DFT results

Calculations on defect chalcopyrite HgAl2Se4 (I-4) with HSE06 yield a theoretical minimum direct band gap of 2.43 eV, a crystallographic density Dx of 5.17 g/cc and an energy above the lowest-energy combination of other phases of -24 meV per atom. In the lab, HgAl2Se4 (spinel, Fd-3m) shows a density of 6.06 g/cm³ (metastable high-pressure phase, X-ray density).
With r2SCAN+rVV10, we obtain for Na2PtO2 (Immm) a theoretical minimum direct band gap of 2.24 eV.
Calculations on CsLuO2 (I-42d, no. 122) with HSE06 yield a theoretical minimum direct band gap of 4.53 eV.
With HSE06, we obtain for BaCd3O4 (I-42m, no. 121) a theoretical minimum direct band gap of 1.87 eV.
Calculations on ZnCN2 (R-3m, no. 166) with HSE06 yield a theoretical minimum direct band gap of 4.77 eV.
With HSE06, we obtain for RbAgAu2Se2 (C2/m) a theoretical minimum direct band gap of 2.59 eV and a theoretical energy gap including spin-orbit interaction of 1.77 eV.
Calculations on K2Zr(BO3)2 (R-3m, no. 166) with HSE06 yield a theoretical minimum direct band gap of 5.30 eV.
With HSE06, we obtain for BiSeI (Pmmn, no. 59) a theoretical minimum direct band gap of 1.32 eV. Experiment gives BiSeI (Pnma) a smallest direct gap of 1.39 eV (film, room-temperature photoluminescence peak).
Calculations on Tl2MoO4 (C2, no. 5) with HSE06 yield a theoretical minimum direct band gap of 4.30 eV.
With HSE06, we obtain for CsSnTaS5 (P1, no. 1) a theoretical minimum direct band gap of 2.44 eV and a theoretical energy gap including spin-orbit interaction of 2.37 eV.
Calculations on HfSb2S5 (C2/m, no. 12) with HSE06 yield a theoretical minimum direct band gap of 2.35 eV.
With HSE06, we obtain for SrCO3 (Ama2) a theoretical minimum direct band gap of 6.78 eV.
With HSE06, we obtain for BiSbS2I2 (Pmc21, no. 26) a theoretical minimum direct band gap of 2.42 eV.
Calculations on Cd(SCN)2 (Pnnm, no. 58) with HSE06 yield a theoretical minimum direct band gap of 4.52 eV.
Calculations on NaHgVO4 (Cmcm, no. 63) with HSE06 yield a theoretical minimum direct band gap of 3.88 eV.
With HSE06, we obtain for GaSnGeP (R3m, no. 160) a theoretical minimum direct band gap of 0.16 eV and a crystallographic density Dx of 4.93 g/cc.